Calculated properties

crystal & space group & system & method & remark & result & experiment \\
\hline
Co1 Nb1 Rh1 Ru1 & Pmmm & - & PW91 & - & electronic density of states near the Fermi level (within about 0.2 eV) 0.887 states/eV per atom; Fermi-surface average of v$_{F}$ 4.044 10⁵ m/s & - \\
In1 Na1 O8 Re2 & I-4 & - & r2SCAN meta-GGA & - & mean atomic volume 16 Å³/atom & - \\
rock-salt BaS & Fm-3m & -1% uniaxial strain along [001] & HSE06 hybrid DFT & - & calculated lowest direct bandgap 3.256 eV & unstrained BaS (NaCl structure, Fm-3m): smallest direct gap 3.94 eV (2 K, at X) \\
In1 Li1 O1 & P4/mmm & at 2.5 gigapascals & DFT (PBEsol) & - & lowest zone-center optical phonon frequency (negative if imaginary) 78.54 cm-1 & - \\
Cd4 S3 Se1 & Pmm2 & biaxially strained by +0.8% in the (001) plane & Stillinger-Weber (force field) & - & mean atomic volume 26 Å³/atom & - \\
O7 Ta1 Y3 & Cmcm & biaxially strained by +1% in the (001) plane & DFT (PBE) & doubtful & electron effective mass m* 1.02 mₑ & - \\
Cl3 I3 La2 & Amm2 & - & MACE-MPA-0+D3(BJ) (machine-learned potential) & - & mean atomic volume 32 Å³/atom & - \\
Cl2 K5 P1 S4 & Amm2 & - & LAK & doubtful & directionally averaged hole effective mass (harmonic mean) 2.368 mₑ & - \\
Ba1 Ca1 Hf2 O6 & P4/mmm & - & DFT (PBE) & doubtful & average distance from each atom to its closest neighbor 2.231 Å; c 8.300 Å; average of the 6 shortest interatomic distances from the Hf site 2.076 Å & - \\
NbMnCoAl & F-43m & -1.5% biaxial strain in the (001) plane, other dimensions held & PW91 & without LO-TO splitting & top zone-centre optical mode 341 cm-1 & - \\
In2 N5 Sc3 & R-3m & biaxially strained by +1.6% in the (0001) plane & DFT (PBEsol) & - & length of lattice vector a 3.273 Å; c 38.85 Å; D$_{calc}$ 6.004 g/cc; average distance from each atom to its closest neighbor 2.280 Å; minimum distance from In to its nearest neighbors 2.323 Å; largest In–ligand distance in the first coordination shell 2.325 Å & - \\
Ge2 La1 Ru2 & I4/mmm & - & DFT (PBEsol) & - & electronic density of states near the Fermi level (within about 0.2 eV) 0.466 states/eV per atom & - \\
FeAuGa2 & P4/mmm & - & DFT (PBEsol) & - & D$_{calc}$ 11.64 g/cc; average distance from each atom to its closest neighbor 2.547 Å; length of lattice vector a 2.829 Å; c 6.991 Å; average of the 14 shortest interatomic distances from the Au site 2.954 Å & - \\
Ge2 S1 Se3 & - & atomically thin sheet & DFT (PBE) & - & electron work function 5.7 eV & - \\
A-type Lu$_{2}$O$_{3}$ & - & biaxially strained by -1.5% in the (0001) plane & PBE+D3 & - & energy difference ΔE with respect to the unstrained lattice 5.245 meV per atom; average in-plane stress (tensile positive) -4.500 GPa & - \\
Al2 P1 Sb1 & P-4m2 & - & PET-MAD-S 1.6 (machine-learned potential) & - & lowest zone-center optical phonon frequency (negative if imaginary) 102.8 cm-1 & - \\
S1 Si1 Zr1 & P4/nmm & - & PET-OMat-S (machine-learned potential) & - & incompressibility 130 GPa & bulk modulus 141 GPa (tetragonal PbFCl-type, high-pressure synchrotron XRD) \\
Cu2 Ge1 O6 Sn1 & R3 & - & AM05+U & - & largest on-site spin moment 0.624 μ_B & - \\
Au1 Ni3 & Imm2 & biaxially strained by +1.5% in the (010) plane & MACE-MPA-0 (machine-learned potential) & - & mean atomic volume 13 Å³/atom & - \\
Cd1 S6 Sn5 & Pm & biaxially strained by -1.5% in the (010) plane & rVV10 & - & calculated lowest direct bandgap 0.786 eV & - \\
L10 AuAg & P4/mmm & +3% uniaxial strain along [100], other dimensions held & DFT-LDA & - & electronic density of states near the Fermi level (within about 0.2 eV) 0.294 states/eV per atom; Fermi-surface average of v$_{F}$ 12.24 10⁵ m/s & - \\
Mg6 Pd1 Sb1 & Amm2 & - & r2SCAN meta-GGA & - & mean atomic volume 21 Å³/atom & - \\
Re2 S4 Se3 Te1 W2 & Pm & - & PBE+D3(BJ) & - & minimum distance from Re to its nearest neighbors 2.362 Å; largest Re–ligand distance in the first coordination shell 2.951 Å & - \\
Bi1 S3 Sb1 & C2 & - & DFT (PBE) & - & calculated band gap 1.3 eV & - \\